Task: estimate the rev-vdW-DF2 result for TiPtS4 (P-3m1, #164).
Answer: ρ_calc 5.431 g cm⁻³, avg. NN distance r_NN 2.415 Å, length of lattice vector a 3.490 Å, unit cell dimension c 10.76 Å and average distance from the Ti site to its 6 nearest neighbors 2.445 Å

Q: What does PBE give for CoAl2 (I4/mmm, #139)?
A: The ρ_calc is 4.848 g cm⁻³, the avg. NN distance r_NN is 2.506 Å, the length of lattice vector a is 3.044 Å, the unit cell dimension c is 8.346 Å and the average distance from the Co site to its 10 nearest neighbors is 2.583 Å.

Q: What does PBE give for PdPt2 (P63/mmc)?
A: The ρ_calc is 17.39 g cm⁻³, the avg. NN distance r_NN is 2.633 Å, the length of lattice vector a is 4.516 Å, the unit cell dimension c is 5.367 Å and the avg. 1NN shell distance (Pt site) is 2.854 Å.

Q: What does PBEsol give for SrH2 (Fm-3m)?
A: The ρ_calc is 3.054 g cm⁻³, the avg. NN distance r_NN is 2.511 Å, the length of lattice vector a is 5.798 Å and the average distance from the H site to its 4 nearest neighbors is 2.511 Å.
Experiment gives SrH2 (distorted PbCl2 type, Pnma) a density of 3.27 g/cm³.

Task: estimate the PBE result for NaCl-type YbSe.
Answer: ρ_calc 8.131 g cm⁻³

Task: estimate the PBEsol result for ScTaBO (P-6m2, #187).
Answer: ρ_calc 8.794 g cm⁻³, avg. NN distance r_NN 2.246 Å, length of lattice vector a 3.150 Å, unit cell dimension c 11.11 Å and average distance from the B site to its 6 nearest neighbors 2.273 Å

Q: What does PBE give for CaAl2Si2 (P-3m1)?
A: The ρ_calc is 2.352 g cm⁻³, the avg. NN distance r_NN is 2.620 Å, the length of lattice vector a is 4.157 Å, the unit cell dimension c is 7.085 Å and the average distance from the Ca site to its 6 nearest neighbors is 3.042 Å.
Experiment gives it a = 4.13, c = 7.145 Å (single crystal, single-crystal X-ray diffraction).

Task: estimate the PBE result for LuIn2N3 (Immm, #71).
Answer: ρ_calc 9.287 g cm⁻³, avg. NN distance r_NN 2.347 Å, length of lattice vector a 3.356 Å, unit-cell edge length b 4.799 Å, unit cell dimension c 9.915 Å and average distance from the In site to its 6 nearest neighbors 2.368 Å

Task: estimate the PBE result for spinel MnO2.
Answer: ρ_calc 4.295 g cm⁻³, avg. NN distance r_NN 1.922 Å, length of lattice vector a 8.132 Å and average distance from the Mn site to its 6 nearest neighbors 1.922 Å
As measured, it has a = 8.029 Å (spinel (λ)). As measured, MnO2 (phase not stated) has a density of 5 g/cm³ (298 K).

Task: estimate the PBEsol result for Bi2ScAlO6 (P-6m2).
Answer: ρ_calc 7.130 g cm⁻³, avg. NN distance r_NN 2.044 Å, length of lattice vector a 3.573 Å, unit cell dimension c 12.34 Å and average distance from the Bi site to its 6 nearest neighbors 2.363 Å

Task: estimate the PBE result for Ni8SiGe3 (P-6m2).
Answer: ρ_calc 8.442 g cm⁻³, avg. NN distance r_NN 2.377 Å, length of lattice vector a 4.001 Å, unit cell dimension c 10.15 Å and avg. 1NN shell distance (Ni site) 2.581 Å

Q: What does PBE give for HfTaSi4 (F222, #22)?
A: The ρ_calc is 8.502 g cm⁻³, the avg. NN distance r_NN is 2.595 Å, the length of lattice vector a is 4.939 Å, the unit-cell edge length b is 8.490 Å, the unit cell dimension c is 8.790 Å and the average distance from the Ta site to its 10 nearest neighbors is 2.766 Å.

Q: What does PBE give for wurtzite CdSe (P63mc, #186)?
A: The ρ_calc is 5.311 g cm⁻³, the avg. NN distance r_NN is 2.687 Å, the length of lattice vector a is 4.391 Å, the unit cell dimension c is 7.167 Å and the average distance from the Cd site to its 4 nearest neighbors is 2.689 Å.
As measured, it has a density of 5.74 g/cm³ (300 K) and a = 4.3, c = 7.002 Å (wurtzite).

Task: estimate the PBEsol result for CsLuC2O6 (C2/c, #15) (at a pressure of 20 GPa).
Answer: ρ_calc 6.427 g cm⁻³, avg. NN distance r_NN 1.505 Å, minimum first-shell distance around O 1.261 Å, maximum distance from O to its first-shell neighbors 1.297 Å and change in cell volume -26.67 %

Q: What does LDA give for SiSe2 (P42/mnm, #136)?
A: The ρ_calc is 5.037 g cm⁻³, the avg. NN distance r_NN is 2.403 Å, the length of lattice vector a is 5.855 Å, the unit cell dimension c is 3.578 Å and the average distance from the Se site to its 3 nearest neighbors is 2.447 Å.
When SiSe2 (Ibam) is measured, the density is 3.65 g/cm³.

Q: What does PBE give for Pt5SnPb (P4/mmm)?
A: The ρ_calc is 16.58 g cm⁻³, the avg. NN distance r_NN is 2.832 Å, the length of lattice vector a is 4.056 Å, the unit cell dimension c is 7.921 Å and the average distance from the Sn site to its 12 nearest neighbors is 2.850 Å.

Task: estimate the r2SCAN result for Nb2CSi (R-3m).
Answer: ρ_calc 6.610 g cm⁻³, avg. NN distance r_NN 2.327 Å, length of lattice vector a 3.206 Å, unit cell dimension c 19.13 Å and average distance from the Nb site to its 3 nearest neighbors 2.191 Å

Task: estimate the PBE+D3(BJ) result for ordered AlSe0.5S0.5 (P3m1, #156).
Answer: ρ_calc 2.986 g cm⁻³, avg. NN distance r_NN 2.385 Å, length of lattice vector a 3.641 Å and average distance from the Al site to its 4 nearest neighbors 2.431 Å

Task: estimate the PBEsol result for CaPbTi2O6 (P4/mmm).
Answer: ρ_calc 6.227 g cm⁻³, avg. NN distance r_NN 2.089 Å, length of lattice vector a 3.881 Å, unit cell dimension c 7.773 Å and average distance from the Ti site to its 6 nearest neighbors 1.942 Å

Task: estimate the r2SCAN result for AuPdSn2 (P3m1, #156).
Answer: ρ_calc 10.48 g cm⁻³, avg. NN distance r_NN 2.772 Å, length of lattice vector a 4.180 Å, unit cell dimension c 16.98 Å and average distance from the Pd site to its 8 nearest neighbors 2.768 Å

Task: estimate the PBE result for Ta3SnTe6 (P63/mcm, #193).
Answer: ρ_calc 7.965 g cm⁻³, avg. NN distance r_NN 2.842 Å, length of lattice vector a 6.482 Å, unit cell dimension c 16.35 Å and average distance from the Te site to its 3 nearest neighbors 2.812 Å

Q: What does PBE give for FeNi2Zn (Pmmm)?
A: The ρ_calc is 8.410 g cm⁻³, the avg. NN distance r_NN is 2.517 Å, the length of lattice vector a is 2.591 Å, the unit-cell edge length b is 3.445 Å, the unit cell dimension c is 5.278 Å and the average distance from the Fe site to its 12 nearest neighbors is 2.543 Å.

Task: estimate the PBE result for ZrPd4AuZn2 (R-3m, #166).
Answer: ρ_calc 10.82 g cm⁻³, avg. NN distance r_NN 2.717 Å, length of lattice vector a 4.507 Å, unit cell dimension c 22.10 Å and average distance from the Zr site to its 8 nearest neighbors 2.734 Å

Task: estimate the PBE result for Mn3PdNi4 (Cmmm).
Answer: ρ_calc 8.400 g cm⁻³, avg. NN distance r_NN 2.550 Å, length of lattice vector a 5.450 Å, unit-cell edge length b 10.84 Å, unit cell dimension c 3.388 Å and average distance from the Pd site to its 12 nearest neighbors 2.632 Å

Q: What does PBE+D3(BJ) give for CuTa2P3F3 (Cm, #8)?
A: The ρ_calc is 6.522 g cm⁻³, the avg. NN distance r_NN is 2.156 Å, the length of lattice vector a is 13.33 Å, the unit-cell edge length b is 2.736 Å, the unit cell dimension c is 8.738 Å and the lattice angle β of the conventional cell is 113.2 degrees.

Q: What does rev-vdW-DF2 give for TaSiCSn (R3m, #160)?
A: The ρ_calc is 8.670 g cm⁻³, the avg. NN distance r_NN is 2.159 Å, the length of lattice vector a is 3.081 Å, the unit cell dimension c is 23.75 Å and the average distance from the Ta site to its 7 nearest neighbors is 2.982 Å.

Q: What does PBEsol give for GaB3SbAs3 (Ima2)?
A: The ρ_calc is 5.489 g cm⁻³, the avg. NN distance r_NN is 2.163 Å, the length of lattice vector a is 7.221 Å, the unit-cell edge length b is 7.267 Å and the unit cell dimension c is 10.35 Å.

Task: estimate the PBE result for Ti2W2IrCu3 (I4mm).
Answer: ρ_calc 12.03 g cm⁻³, avg. NN distance r_NN 2.613 Å, length of lattice vector a 4.504 Å, unit cell dimension c 11.52 Å and average distance from the Ir site to its 14 nearest neighbors 2.839 Å

Task: estimate the PBEsol result for VSiC2 (P3m1, #156).
Answer: ρ_calc 3.934 g cm⁻³, avg. NN distance r_NN 1.902 Å, length of lattice vector a 3.098 Å, unit cell dimension c 5.233 Å and average distance from the V site to its 4 nearest neighbors 1.953 Å

Q: What does PBE+D3(BJ) give for wurtzite CuCl?
A: The ρ_calc is 4.285 g cm⁻³, the avg. NN distance r_NN is 2.295 Å, the length of lattice vector a is 3.753 Å, the unit cell dimension c is 6.289 Å and the smallest separation between any copper atom and another atom is 2.295 Å.
When it is measured, a = 3.91, c = 6.42 Å (wurtzite, high-temperature phase). When CuCl (nantokite, F-43m) is measured, the density is 4.138 g/cm³ (calculated from X-ray cell).

Task: estimate the PBEsol result for cubic InN.
Answer: ρ_calc 6.878 g cm⁻³, avg. NN distance r_NN 2.162 Å, length of lattice vector a 4.992 Å and average distance from the In site to its 4 nearest neighbors 2.162 Å
In the lab, it shows a density of 6.97 g/cm³ (cubic, X-ray) and a = 4.98 Å (cubic, 300 K).

Q: What does PBEsol give for NaKHgTe2 (P-4m2, #115)?
A: The ρ_calc is 4.723 g cm⁻³, the avg. NN distance r_NN is 3.070 Å, the length of lattice vector a is 5.131 Å, the unit cell dimension c is 6.915 Å and the average distance from the K site to its 4 nearest neighbors is 3.281 Å.